Calculated properties

According to r2SCAN, Cu3 Ga1 Ge4 La2 [P-4m2] has a unit-cell edge length a of 4.253 Å and a cell parameter along the c axis of 10.28 Å.
At the PET-OMAD-S (machine-learned potential) level, Sb1 Sc2 Te1 [P4/mmm] shows a ΔE_f of -1.13 eV/atom.
According to AM05, Ga2SbS4 [I4/m] (remark: doubtful: it includes the strain energy of another functional's geometry) has a ΔE_f of -0.41 eV/atom.
At the LDA level, Ca3Pt4Si2 [C2/m] shows a DOS within ~0.4 eV of E_F of 0.487 states/eV per atom.
At the HSEsol level, the (11-20) Au1 Ge1 Hf4 N2 surface [P-6m2] (slab thickness = 8.0 Å) shows a DOS within ~0.2 eV of E_F of 0.380 states/eV per atom.
At the HSE03 level, the (11-20) surface of MgCd2Zn2Se5 [R3m] (4.1 Å film) shows an ionization potential of 6.37 eV.
At the mBEEF level, ZnO2 [Fm-3m] shows a DOS within ~0.4 eV of E_F of 1.139 states/eV per atom.
At the PBEsol level, the (010) Cd2 Se3 Zn1 surface [Imm2] (slab thickness = 18.9 Å) shows a CBM depth below vacuum of 4.56 eV.
At the PBEsol level, Au3 Ba3 Ge1 In6 Si2 [Fmm2] shows a DOS within ~0.4 eV of E_F of 0.363 states/eV per atom and a ΔE_mix vs. I4mm BaAuIn2Ge and I4mm BaAuIn2Si of 0.138 meV atom⁻¹.
According to TM, orthorhombic copper germanate (remark: not the ground state) has a maximum local spin moment of 0.670 Bohr magnetons.
According to r2SCAN, a neutral Fe vacancy in FeCo3Al2 [P4/mmm] (24-atom cell, from the pure elements) has a formation energy of 3.51 eV.
According to AM05, V_Co^× in Al5 Co1 [I4/mcm] (24-site supercell, μ_Al at the Al-rich limit) (remark: doubtful: it includes the strain energy of another functional's geometry) has a formation energy of 1.41 eV.
According to r2SCAN+SOC, Au_Ag^× (10-fold site) in Ag3 Au8 Ga2 [Cmmm] (26 atoms per supercell) has a DOS within ~0.4 eV of E_F of 0.302 states/eV per atom.
At the PBEsol level, V_Tc^× in Cl4 Cs2 I2 Tc1 [I4/mmm] (36-atom host supercell, chemical potentials taken from the elemental phases) shows a formation energy of 3.04 eV.
At the PBEsol level, C_i^× in C7 Ge1 Si7 Sn1 [Pmm2] (32 atoms per supercell) shows a DOS within ~0.4 eV of E_F of 0.206 states/eV per atom.
At the r2SCAN+rVV10 level, Te_I (site 2 of 3) in germanium diiodide [R-3m] (4.17% Te-doped) (remark: doubtful: the moment doesn't fit the electron count, so bands are partly filled on this k-mesh) shows a calculated largest spacing between adjacent energy levels near the Fermi level of 1.835 eV and a calculated electronic gap between occupied and empty levels of 0.000 eV. Measurements on undoped GeI2 (P-3m1) find a band gap of 2.59 eV (optical measurement).
At the PBEsol level, Co1 Ge2 Ru1 Sr1 [I-4m2] shows a ΔE_f of -0.48 eV/atom.
At the r2SCAN level, a (001) thin film of Cu1 Ni1 Te1 (about 12 Å thick, orientation given in the ordered crystal's axes, with silver in place of the outermost copper) shows a work function Φ of 4.17 eV.
According to rVV10, an atomically thin sheet of Br6 Mn1 V2 [C2/m] (1L) (remark: not the ground state) has an ionization potential of 4.81 eV.
According to r2SCAN+rVV10, V_La^× (11-fold site) in Co1 Ge2 La2 [C2/m] (30 atoms per supercell) has a DOS within ~0.4 eV of E_F of 0.768 states/eV per atom.
According to r2SCAN-L, a neutral N vacancy (next to 6 Ti) in Ti5Hf2C2N5 [P-1] (28-atom cell) has a DOS within ~0.4 eV of E_F of 0.364 states/eV per atom.
According to r2SCAN, Sb_As (4-fold site) in As3 Ca2 Cu4 Ge1 [C222] (1 out of 9) has a unit-cell edge length a of 5.810 Å, a b of 5.847 Å, a cell parameter along the c axis of 10.43 Å, an average distance from the impurity site to the 4 nearest atoms of 2.606 Å and a ΔV_atom/V_atom of 1.718 %.
At the HSE06 level, Y_i^× in Rh1 Si3 Y3 [P-1] (28 atoms per supercell) shows a DOS within ~0.4 eV of E_F of 0.393 states/eV per atom.
At the HSE06 level, V_Si^× in C4 Ge1 Si4 Sn1 [I-4] (40-atom host supercell, chemical potentials taken from the elemental phases) shows a formation energy of 3.91 eV.
According to HSE06, a (110) thin film of Co2 Sc1 Ti1 (~8 Å thick, outermost Sc replaced by Lu) has a DOS within ~0.2 eV of E_F of 0.358 states/eV per atom.
At the r2SCAN level, Se_O (4-fold site) in orthorhombic lanthanum titanium trioxide (1 out of 24) shows a DOS within ~0.4 eV of E_F of 0.475 states/eV per atom.
At the HISS+SOC level, the (010) surface of Mo2C [Pnnm] (10.4 Å film) shows a calculated band-gap energy of 0.00 eV. In experiments on bulk Mo2C (phase not stated), the band gap is 0 eV (a metal, no gap).
According to HSE06+D3(BJ), a neutral S vacancy (site 3 of 6) in NbW3S6Te2 [Cm] (24-atom cell, from the pure elements) (remark: doubtful: it includes the strain energy of another functional's geometry) has a formation energy of 3.52 eV.
At the PBEsol level, the (11-20) As1 C2 Sb1 Ta4 surface [P-6m2] (slab thickness = 8.3 Å) shows a work function Φ of 4.32 eV.
According to N12-SX, Mn_Cd (site 4 of 5) in Cd5 Hg1 Te6 [P1] (1 out of 10) has a calculated largest spacing between adjacent energy levels near the Fermi level of 1.113 eV, a calculated electronic gap between occupied and empty levels of 1.113 eV, a cell spin magnetic moment of 5 Bohr magnetons and a maximum local spin moment of 4.314 Bohr magnetons.
According to r2SCAN+D3(BJ), Br1 Nb2 Pt2 S7 [Cm] (near pair) (remark: doubtful: the average over energy may be far from the value at the Fermi level itself, and can even change the other way) has a DOS within ~0.4 eV of E_F of 0.374 states/eV per atom.
According to PBEsol, Ca substituting for Ba in Ba2WInO6 [Fm-3m] (1 in 8) has a substitutional energy of 0.90 eV.